DFT results

Crystal & Symmetry & System & observed & Theory & Remark & Result \\
\hline
β-TeI & C2/m & - & - & r2SCAN+rVV10 & - & bulk elastic modulus 15 GPa \\
sibirskite (CaBO$_3$H) & - & - & - & r2SCAN meta-GGA & - & bulk elastic modulus 78 GPa \\
tetragonal AlNa$_2$BO$_4$ & No. 82 & - & - & r2SCAN meta-GGA & - & bulk elastic modulus 112 GPa \\
beta-iron disilicide & - & - & volume = 12.54 Å³/atom (diffraction) & r2SCAN meta-GGA & - & atomic volume 12.2 A^3/atom \\
triclinic Ga$_4$In$_2$O$_9$ & No. 2 & - & - & r2SCAN meta-GGA & - & net spin moment 0.00 Bohr magnetons per atom \\
monoclinic NiWO$_4$ (nickel tungsten oxide) & No. 13 & - & - & PBEsol+DMFT at 600 K & - & DMFT fractional weight of one magnetic ion species in the states at the poorer gap edge 4 % \\
orthorhombic TiP$_2$ (titanium diphosphide) & No. 62 & - & - & r2SCAN meta-GGA & - & atomic volume 14.2 A^3/atom \\
orthorhombic Nd$_2$S$_3$ (dineodymium trisulfide) & No. 62 & - & Nd2S3 (γ, Th3P4-defect structure, I-43d): band gap = 2.5 eV & HSE06+D3 & 4f levels left out & theoretical minimum direct band gap 1.39 eV \\
MnCo4Pb6 & Cm & - & - & r2SCAN meta-GGA & - & atomic volume 21.3 A^3/atom \\
rhombohedral Ir$_2$Cr$_2$C & No. 166 & - & - & r2SCAN meta-GGA & - & atomic volume 11.4 A^3/atom \\
MgFePt6 & P4/mmm & - & - & r2SCAN, under hydrostatic pressure & - & bulk modulus from hydrostatic compression 225 GPa \\
hexagonal Mn$_3$N & No. 182 & - & - & r2SCAN+rVV10 & - & net spin moment 0.00 Bohr magnetons per atom \\
chalcopyrite lithium aluminum ditelluride & - & - & - & the relaxation of a second structure type (r2SCAN+rVV10) & - & DFT bandgap difference (α-NaFeO$_2$ type minus original structure) -2.20 eV; relative volume change on going to the α-NaFeO$_2$-type phase -18.6 % \\
monoclinic ScBaNaSi$_2$O$_7$ & No. 11 & - & - & r2SCAN meta-GGA & - & shear elastic modulus 47 GPa; Young's modulus E 122 GPa \\
Nb5Te4 & I4/m & (120) surface & - & r2SCAN meta-GGA & perhaps lowered by a distortion & surface energy 0.40 J m-2 \\
rhombohedral Ba$_2$NF & No. 166 & - & - & r2SCAN+rVV10 & - & bulk elastic modulus 56 GPa \\
monoclinic Al$_9$Co$_2$(101) surface & No. 14 & spin-unpolarized & - & r2SCAN meta-GGA & - & surface energy 1.50 J m-2 \\
triclinic ordered Sb$_2$Se$_{0.75}$S$_{2.25}$ & No. 2 & - & - & HSE06 hybrid DFT & - & theoretical electronic band gap 1.68 eV \\
tetragonal LiKTe & No. 129 & - & volume = 30.12 Å³/atom (diffraction) & r2SCAN meta-GGA & - & atomic volume 30.1 A^3/atom \\
cubic UNiBa$_2$O$_6$ & No. 225 & - & - & r2SCAN+U & - & atomic volume 14.6 A^3/atom \\
orthorhombic BiCaLi & No. 62 & - & - & r2SCAN meta-GGA & - & ΔE$_f$ -0.97 eV/atom \\
tetragonal GaFe$_2$CuTe$_4$ & No. 121 & - & - & HSE06 hybrid DFT & - & theoretical electronic band gap 1.83 eV \\
rhombohedral MoInF$_6$ & No. 148 & - & - & r2SCAN+U & the magnetic order is undecided & net spin moment 0.38 Bohr magnetons per atom \\
monoclinic V$_3$Y$_2$O$_9$ & No. 4 & - & - & r2SCAN+U & - & shear elastic modulus 87 GPa; Young's modulus E 222 GPa \\
hexagonal Ti$_2$CS & No. 194 & - & - & r2SCAN meta-GGA & - & net spin moment 0.00 Bohr magnetons per atom \\
TiBaOF4 & Pbcm, No. 57 & - & - & G₀W₀@HSE06 & - & minimum direct energy gap E$_g$ from HSE06-based G₀W₀ 6.64 eV; minimum direct gap minus fundamental gap (G0W0 on HSE06) 0.00 eV \\
tetragonal Cs$_2$PBr$_5$(101) surface & No. 107 & - & - & r2SCAN meta-GGA & - & surface energy 0.08 J m-2 \\
calcite-type iron(III) borate & No. 167 & start: r²SCAN & - & G₀W₀@r2SCAN & - & E$_g$ (G0W0/r2SCAN) 3.26 eV; minimum spin-conserving direct band gap (r2SCAN+G0W0) 3.27 eV; energy separation between spin-up and spin-down conduction band edges from one-shot GW on r2SCAN 0.00 eV; exchange splitting of the valence band maximum from G₀W₀ on top of r²SCAN 0.00 eV \\
triclinic MnSb$_2$F$_{12}$ & No. 2 & - & volume = 14.37 Å³/atom (diffraction) & r2SCAN+rVV10 & - & atomic volume 13.3 A^3/atom \\
triclinic NbCuO$_3$F & No. 2 & - & - & HSE06 hybrid DFT & - & theoretical electronic band gap 3.72 eV \\
B6As & R-3m & - & band gap = 3.2 eV & an optimally tuned hybrid with spin-orbit coupling & - & theoretical electronic band gap 3.61 eV \\
monoclinic Sc$_5$CS$_4$ & No. 12 & - & - & r2SCAN meta-GGA & - & net spin moment 0.00 Bohr magnetons per atom \\